First-principles data

| Crystal | Symmetry | System | Functional | Remark | Result | measured |
|---|---|---|---|---|---|---|
| Rb2Hg7 | P-3m1 | - | r2SCAN meta-GGA | - | a 7.054 Å; c-axis length 6.560 Å | a = 6.843, c = 6.577 Å (Rietveld refinement of powder diffraction data) |
| Zn and W co-doped wurtzite GaN (6.25% and 2.08% of cation sites, respectively) | - | cell and ions relaxed to zero stress, single Ga₄₄Zn₃WN₄₈ SQS cell | DFT-LDA | not checked against measurements | lattice constant a 3.164 Å; unit-cell parameter c 5.148 Å | - |
| zb-GaN:Sc with Sc on 29.2% of cation sites | - | cell and ions relaxed to zero stress, single Ga₃₄Sc₁₄N₄₈ SQS cell | DFT-LDA | - | lattice constant a 4.558 Å | - |
| w-AlN:B with B at 16.7% of cation sites | - | (0001)-oriented film at +2% biaxial strain, single Al₄₀B₈N₄₈ special quasirandom structure | r2SCAN meta-GGA | not checked against measurements | lattice constant a 3.082 Å; unit-cell parameter c 4.790 Å | - |
| ZB AlN containing 16.7% calcium and 8.33% tantalum (cation basis) | - | cell and ions relaxed to zero stress, single Al₃₆Ca₈Ta₄N₄₈ SQS cell | r2SCAN meta-GGA | not checked against measurements | lattice constant a 4.546 Å | - |
| h-BN-like GaN with 41.7% In substitution on the cation sublattice, layers constrained to be planar | - | cell and ions relaxed to zero stress, single Ga₂₈In₂₀N₄₈ SQS cell | DFT-LDA | not checked against measurements | lattice constant a 3.449 Å; unit-cell parameter c 4.804 Å | - |
| (La, Al) co-substituted perovskite SrTiO₃ (4 La on Sr sites and 4 Al on Ti sites per 8 formula units) | - | unstressed Cc phase, one quasi-random configuration, a ≤ b ≤ c in the pseudocubic frame | r²SCAN+rVV10 | not checked against measurements | a 3.827 Å; lattice parameter b 3.847 Å; c-axis length 3.847 Å; volume per formula unit 56.64 Å³; mean angle subtended at a shared anion by adjacent octahedral cations 169.8 deg; largest departure of a unit-cell angle from 90° 0.2 deg | - |
| w-Al₀.₆₇Sc₀.₃₃N:In with In at 12.5% of cation sites | - | cell and ions relaxed to zero stress, single Al₂₆Sc₁₆In₆N₄₈ SQS cell | GGA-PBEsol | not checked against measurements | lattice constant a 3.313 Å; unit-cell parameter c 5.089 Å | - |
| Y,Ti-codoped polar orthorhombic (Pca2_1) HfO₂ with Y on 12.5% and Ti on 6.25% of the cation sites and compensating vacancies on 3.12% of the O sites | - | cell and ions relaxed to zero stress, single Hf₂₆Y₄Ti₂O₆₂ SQS cell | HSE06 hybrid DFT | not checked against measurements; the polar phase is strongly distorted | lattice constant a 5.214 Å; lattice constant b 5.081 Å; unit-cell parameter c 5.092 Å | - |
| La,Mo-codoped polar orthorhombic HfO₂ (Pca2₁) with 6.25% La and 3.12% Mo on the cation sites | - | cell and ions relaxed to zero stress, single Hf₂₉La₂MoO₆₄ SQS cell | HSE06 hybrid DFT | not checked against measurements | lattice constant a 5.307 Å; lattice constant b 5.079 Å; unit-cell parameter c 5.102 Å | - |
| B1-phase Ga₀.₇₅Sc₀.₂₅N with In occupying 8.33% of cation sites | - | cell and ions relaxed to zero stress, single Ga₃₂Sc₁₂In₄N₄₈ SQS cell | r2SCAN meta-GGA | not checked against measurements | lattice constant a 4.339 Å | - |
| SrHfO₃ crystallized in a perovskite lattice | - | P21/m phase, (001) film, biaxial strain of -1%, a ≤ b in pseudocubic notation | r²SCAN+rVV10 | not checked against measurements | a 4.035 Å; lattice parameter b 4.035 Å; c-axis length 4.106 Å; volume per formula unit 66.84 Å³; mean angle subtended at a shared anion by adjacent octahedral cations 157.0 deg; largest departure of a unit-cell angle from 90° 0.2 deg | - |
| RhPb | P6/mmm, No. 191 | - | r2SCAN meta-GGA | - | a 5.705 Å; c-axis length 4.460 Å | a = 5.678, c = 4.428 Å (diffraction) |
| Y6Pt13Al4 | Im-3m | - | r2SCAN meta-GGA | - | a 9.486 Å | a = 9.442 Å (293 K, diffraction) |
| rs-AlN with 8.33 cation% Zn and 4.17 cation% V | - | cell and ions relaxed to zero stress, single Al₄₂Zn₄V₂N₄₈ SQS cell | r²SCAN+rVV10 | not checked against measurements | lattice constant a 4.067 Å | - |
| PbTiO₃ crystallized in a perovskite lattice | - | -1% biaxial strain in the (001) film plane, Cm symmetry, axes of the pseudocubic cell with a ≤ b | GGA-PBEsol | not checked against measurements; functionals give different space groups | a 3.951 Å; lattice parameter b 3.951 Å; c-axis length 3.962 Å; volume per formula unit 61.84 Å³; mean angle subtended at a shared anion by adjacent octahedral cations 167.8 deg; largest departure of a unit-cell angle from 90° 0.6 deg | - |